Computed values

Calculations on Ag1 I3 [Cm] with r²SCAN+rVV10 yield a cell volume per atom of 35.9 Å³ per atom.
Calculations on Hf1 S1 Se1 [R3m] with DD-RSH-CAM with spin-orbit coupling yield a theoretical lowest direct band-to-band transition energy minus band gap in DD-RSH-CAM of 1.28 eV.
Calculations on LuFe2Ge2 [I4/mmm] with r²SCAN yield a formation energy from the elements of -0.42 eV per atom.
With r²SCAN+rVV10, we obtain for CsCaSb [P4/nmm] a magnetization M of 0.00 Bohr magnetons per atom.
Calculations on Bi1 Sb1 Zr6 [Pm-3] with PBEsol yield an Allen–Dynes logarithmic average frequency of 11.4 meV, a defect-free London length λ_L of 74 nm, a ξ_clean of 13 nm, a superconducting gap variation over the Fermi surface of 32 % and a twice the first moment of the Eliashberg function α²F(ω) of 241 meV².
Calculations on Hg3 Sr1 [P6_3/mmc] with r²SCAN yield a formation energy from the elements of -0.47 eV per atom.
With a calculation of effective masses (r²SCAN on HSE06's structure, without spin-orbit coupling), we obtain for PbMg2SnO6 [R3] a m_h* along the lightest direction of 2.60 m_0, an effective hole mass m_h* along the direction of largest mass of 4.02 m_0, an energy separation to the next band at the valence band maximum of 0.19 eV, a minimum energy separation to the next conduction band for states near the CBM of 3.42 eV and a minimum splitting between the top two valence bands near the VBM of 0.00 eV.
With PBEsol, we obtain for Ba1 Nb2 O5 [I4_1/amd] a volumetric mass density of 6.62 g/cm3 and a DOS at E_F of 0.27 per eV per atom.
Experiment gives B1 Be2 F2 Na1 O3 (C2) a volume of 10.66 Å³/atom (diffraction). With r²SCAN+rVV10, we obtain for B1 Be2 F2 Na1 O3 [Ccc2] a cell volume per atom of 14.1 Å³ per atom.
With PBEsol, harmonic, we obtain for SrHg3Bi [Cm] a minimum PBEsol ω_opt at Γ (< 0 if imaginary) of 23 cm⁻¹, a PBEsol wavenumber of the highest mode at q = 0 with no LO-TO correction of 120 cm⁻¹, a min ω_ph(q) over cell-doubling q (PBEsol, < 0 if imaginary) of -11 cm⁻¹, a PBEsol frequency of the most unstable phonon mode (negative, or 0 if no mode is unstable) of -11 cm⁻¹ and a PBEsol highest phonon frequency ω_max of 130 cm⁻¹.
With r²SCAN, we obtain for NaLiNb2N4 [R-3m] (remark: without LO-TO splitting) a highest optical phonon frequency at Γ of 671 cm⁻¹.
Calculations on β-PtO2 [Pnnm] (temperature: 300, grain: 20, mass of: Pt, mass: 73.0) with Boltzmann equation in r²SCAN, with Pt's mass set to 73 yield a wave-like tunneling fraction of the lattice thermal conductivity at room temperature from the Boltzmann transport equation in r2SCAN with the mass of one element altered of 0.0 %, a r2SCAN BTE 4ph share of heat-carrying phonon scattering at room temperature with mass substitution on one element of 2 %, a mean free path above which phonons carry half of the heat at room temperature (Boltzmann transport equation, r²SCAN, altered mass for one element) of 94.1 nm and a mean phonon thermal conductivity κ_ph for 20 nm grains at room temperature from the Boltzmann transport equation with r2SCAN force constants and an altered mass for one atomic species of 19.82 W/m·K.
Calculations on Ca1 H6 Tc1 Th1 [F-43m] with r²SCAN, harmonic yield a softest optical mode frequency at the Γ point (r2SCAN, negative for an unstable mode) of 135 cm⁻¹, a highest optical phonon frequency at the Gamma point calculated with r2SCAN without LO/TO splitting of 1651 cm⁻¹, a softest cell-doubling zone-boundary phonon in r2SCAN (imaginary frequencies given as negative) of -56 cm⁻¹, a r2SCAN most negative phonon frequency (0 if no imaginary modes) of -56 cm⁻¹ and a highest r2SCAN phonon frequency of 1651 cm⁻¹.
With PBEsol, we obtain for F1 O3 P1 Sn1 [Cc] a magnetization M of 0.00 Bohr magnetons per atom.
Calculations on ilmenite AgSbO3 with HSE06 yield a formation energy from the elements of -1.01 eV per atom.
With HSE06, we obtain for NaBa2CuO4 [I4/mmm] a theoretical minimum direct band gap of 2.64 eV.